Simulation summary

1. rhombohedral In7NP3As3 in R3m, #160: GGA-PBEsol formation energy per atom -0.08 eV/atom
2. trigonal Y2CAt2 in P-3m1, #164: OFR2 computed bandgap energy 0.31 eV
3. B1 YN: LDA (remark: doubtful: the gap is so narrow that the bands may be crossed or inverted) computed direct gap Eg,dir 0.370 eV; vs observed: smallest direct gap = 1.45 eV (powder, optical absorption edge)
4. tetragonal BaMg2Au3 in P4/mmm, #123: GGA-PBEsol cell volume per atom 21.0 Å³/atom
5. cubic Li2ZnTi3O8 in P2_13, #198, -0.8% biaxial strain in the (001) plane: HSE computed bandgap energy 4.93 eV
6. LaPtGe2 in Cmcm, +2.4% uniaxial strain along [010]: SevenNet-l3i5 (machine-learned potential) elastic strain energy 2.676 meV/atom, uniaxial stress (+ tensile, − compressive) 1.648 GPa
7. monoclinic Y3CoC4 in C2/m, #12, on the lattice of Ca3CoC4: GGA-PBEsol electronic DOS in a window of about ±0.2 eV centered on the Fermi energy 0.350 states/eV per atom, isotropic shear modulus μ (Hill approximation) 35.39 GPa, modulus of elasticity (Hill average) 93.36 GPa, ν (Hill average) 0.319, longitudinal wave velocity of the polycrystalline aggregate 5.050 km s⁻¹, S-wave velocity of the polycrystalline material 2.604 km s⁻¹
8. tetragonal CBrN in P4/nmm, #129, at 0.5 GPa: HSE06+D3 cell volume per atom 23.0 Å³/atom